Simulation summary

Within B3LYP+D4, CdZn4S5 (R3m) is found to have a computed band gap of 3.08 eV. As measured, CdZn4S5 (alloy, F-43m) has a band gap of 3.25 eV (film, 190 nm, optical absorption).
Niobium incorporated on the titanium sublattice in cubic perovskite BaTiO3 (1 out of 8) was studied in PBEsol, where its computed widest gap near the Fermi level equals 1.789 eV and its computed gap between filled and empty levels equals 0.000 eV. Measurements on undoped BaTiO3 (Pm-3m) find a band gap of 3.41 eV (thermal gap from high-temperature equilibrium conductivity (above 600 C), conductivity minimum vs PO2).
Within r²SCAN+rVV10, hcp Ni(10-10) (8.5 Å thick layer) is found to have a net magnetic moment of 0.75 μB/atom.
Within PBE+D3(BJ), a sheet of P2S3 (P-1) (2-layer) is found to have a cleavage energy of 0.32 J/m2.
In2GaAl3N6 (P31m) was studied in PET-OMAD-S (machine-learned potential), where its formation energy equals -0.79 eV/atom.
A sheet of WSeTe (P-3m1) (3-layer) was studied in HSE06@PBE, where its computed smallest direct gap equals 1.340 eV.
distorted antiperovskite Ca3NAs(0 0 1) (6.7 Å thick layer) was studied in MACE-MPA-0 (machine-learned potential), where its surface energy equals 0.75 J/m2.
Bi3SbPO4Cl (P1) was studied in PBE, where its volume equals 19.2 Å³/atom.
Neutral arsenic on the phosphorus site (site 2 of 2) in In7P2As5 (R3m) (42-site supercell, all Δμ = 0 relative to the elemental phases) was studied in MACE-MPA-0 (machine-learned potential), where its formation energy equals -0.11 eV.
Iodine incorporated on the tellurium sublattice (site 3 of 3) in Zr4S2Se3Te3 (P3m1) (1 out of 9) was studied in LDA (remark: doubtful: the moment doesn't fit the electron count, so bands are partly filled on this k-mesh), where its net spin moment of the cell equals 0.616 μB and its largest spin moment on one atom equals 0.075 μB.
fcc Ti(0 0 1) (12.3 Å thick layer) was studied in PET-OMat-S (machine-learned potential), where its surface energy equals 1.39 J/m2. Experimentally, Ti (phase not stated) has a mean surface energy of 1.69 J/m² (at melting point).
TiNbSi2(0 1 0) (Immm) (4.5 Å thick layer) was studied in PBE, where its work function equals 3.65 eV.
Within PET-OMat-S (machine-learned potential), Ni4ZnCdO8 (I-4) is found to have a volume of 10.8 Å³/atom.
Within rev-vdW-DF2, BaNbS3 (P63/mmc) (remark: doubtful: the average over energy may be far from the value at the Fermi level itself, and can even change the other way) is found to have a density of states within about 0.4 eV of the Fermi level of 0.482 states/eV per atom.
Within SCAN, zinc-blende GaAs(1 1 0) (12.2 Å thick layer) (remark: doubtful: it includes the strain energy of another functional's geometry) is found to have a surface energy of 0.72 J/m2. Measurements on the (110) surface of GaAs (F-43m) find a surface energy of 0.86 J/m² (zinc-blende, (110) face).
NaLi2Ga3S3Se3 (P31m) was studied in RPBE (remark: doubtful), where its hole mass (harmonic mean over directions) equals 0.514 m_e.
A neutral tin vacancy defect in GeSi2C2Sn (P3m1) (24-site supercell, all Δμ = 0 relative to the elemental phases) was studied in revTPSS (remark: doubtful: it includes the strain energy of another functional's geometry), where its formation energy equals 3.63 eV.
Ge substituting for Si in ZrSi2 (Fddd) (1 in 24) was studied in PBE, where its density of states within about 0.4 eV of the Fermi level equals 0.352 states/eV per atom.
Within PBEsol, InGaAsSb(11-20) (P3m1) (10.7 Å thick layer) is found to have a mean distance to the nearest neighbour of 2.534 Å, a distance between the film's outermost nuclei of 9.112 Å and a shortest distance between two atoms of 2.400 Å.
Vanadium incorporated on the niobium sublattice in NbP2 (C2/m) (1 out of 12) was studied in r²SCAN, where its lattice constant a equals 8.828 Å, its lattice constant b equals 3.278 Å, its lattice constant c equals 7.524 Å, its mean distance from the doped site to its 8 nearest neighbours equals 2.528 Å and its change in volume per atom equals -1.191 %.
The (100) surface of KAg2AsO4 (I-42m) (14.7 Å film) was studied in r²SCAN, where its computed band gap equals 0.92 eV.
Cd2ZnS2Se(11-20) (P3m1) (8.3 Å thick layer) was studied in PBE, where its mean distance to the nearest neighbour equals 2.438 Å, its distance between the film's outermost nuclei equals 7.000 Å and its shortest distance between two atoms equals 2.312 Å.
The (010) surface of Ta2O5 (Cmmm) (13.0 Å film) was studied in PBEsol, where its ionization energy equals 5.65 eV.
Within RPBE, a (001) film of Co (thickness t ≈ 9 Å) is found to have a density of states within about 0.2 eV of the Fermi level of 1.092 states/eV per atom, a spin polarisation near the Fermi level of -74.27 % and a largest spin moment on one atom of 1.874 μB.
Within WC, NbMo2(10-10) (P-3m1) (7.7 Å thick layer) is found to have a density of states within about 0.2 eV of the Fermi level of 0.843 states/eV per atom.
chalcopyrite CdGeAs2 (I-42d) was studied in PBEsol, where its volume equals 25.0 Å³/atom.
Within PBEsol, Pt4SiGe (Cmmm) is found to have a computed band gap of 0.00 eV.
Within revPBE, the (11-20) surface of L11 PtPd (R-3m) (9.6 Å film) is found to have a work function of 4.91 eV.
S substituting for Se (6-fold site) in Bi3Se4 (R-3m) (6.25% S) was studied in r²SCAN+D4 (remark: doubtful), where its density of states within about 0.4 eV of the Fermi level equals 0.323 states/eV per atom.
Within PET-OMat-S (machine-learned potential), BiSb3Se2Te4 (Cm) (remark: without LO-TO splitting) is found to have a highest zone-center phonon frequency of 173 cm-1.
Cu2OSe (P-4m2) (biaxially strained by -1.6% in the ordered crystal's own (001) plane) was studied in PBEsol, where its density of states within about 0.4 eV of the Fermi level equals 0.414 states/eV per atom.
A neutral tungsten self-interstitial in W4SSe7 (P3m1) (36-site supercell, all Δμ = 0 relative to the elemental phases) was studied in SevenNet-0 (machine-learned potential) (remark: doubtful: it includes the strain energy of another functional's geometry), where its formation energy equals 3.30 eV.